First-principles data

Task: estimate the DFT-LDA result for the (001) face of TiGeO4 (I41/a, #88) (t_film = 7.7 Å).
Answer: calculated smallest direct gap 2.895 eV

Experiment gives SiO2 (P42/mnm) an optical gap of 8.75 eV (single crystal, 290 K, optical absorption threshold).
Q: What does r2SCAN meta-GGA give for alpha-cristobalite SiO2 (P43212, #96)?
A: The calculated smallest direct gap is 6.375 eV.

Task: estimate the HSE06@PBE result for the (010) face of Cd4SeTe3 (Cm, #8) (t_film = 6.9 Å).
Answer: calculated smallest direct gap 2.322 eV

In the lab, bulk WS2 (P63/mmc) shows a smallest direct gap of 2.0 eV (300 K, A exciton transition energy, exciton binding not added).
Task: estimate the r²SCAN+D3(BJ) result for a 2D form of 2H-WS2 (P63/mmc, #194) (3 ML).
Answer: calculated smallest direct gap 1.918 eV